USn3 (Pm-3m): theory against experiment

Volume: lab: 24.49 Å³/atom (diffraction); 24.38 Å³/atom (diffraction); 24.75 Å³/atom (diffraction) | calculated: DFT (r2SCAN) 25.5 Å³/atom; DFT (PBE) 24.97 Å³/atom
Density: lab: 9.95 g/cm³ (L12); 10 g/cm³ (X-ray diffraction) | calculated: DFT (r2SCAN) 9.67 g/cm³; DFT (PBE) 9.88 g/cm³
Formation energy: lab: -96.6 kJ/mol, or -0.25 eV/atom (formation enthalpy, 298 K) | calculated: DFT (PBE) -0.152 eV/atom; DFT (r2SCAN) -0.253 eV/atom
Debye temperature: lab: 195 K (Cu3Au type, calorimetric); 196 K (calorimetric, high-temperature limit, from heat capacity above the low-temperature region); 250 K (powder, Mössbauer lattice temperature at the Sn site, using bare 119Sn mass, 119Sn Mössbauer spectroscopy) | calculated: DFT (r2SCAN) 200 K
Band gap: lab: 0 eV (a metal, no gap) | calculated: DFT (r2SCAN) 0.00 eV; DFT (PBE) 0.00 eV